Simulation summary

formula  symmetry  functional  mean atomic volume [Å³/atom]  expt.
SbSeS5  P1  r2SCAN+rVV10  28.3  -
tetragonal Be<sub>2</sub>Ir<sub>2</sub>Mg  P4/mbm  r2SCAN  11.7  -
orthorhombic Sn<sub>2</sub>MgLi<sub>6</sub>  Pnnm  r2SCAN  17.9  -
spinel cadmium aluminum sulfide  Fd-3m  r2SCAN  19.5  CdAl2S4 (I-4): volume 22.82 Å³/atom (diffraction)
monoclinic ZrPbTl<sub>2</sub>Se<sub>4</sub>  C2/c  r2SCAN+rVV10  28.2  volume 27.93 Å³/atom (296 K, diffraction)
tetragonal In<sub>2</sub>MgGeN<sub>4</sub>  I-42m  r2SCAN+rVV10  13.5  -
monoclinic In<sub>2</sub>TeS<sub>4</sub>  C2/m  r2SCAN  26.3  -
monoclinic AlIn<sub>2</sub>P<sub>3</sub>  Cc  r2SCAN  23.8  -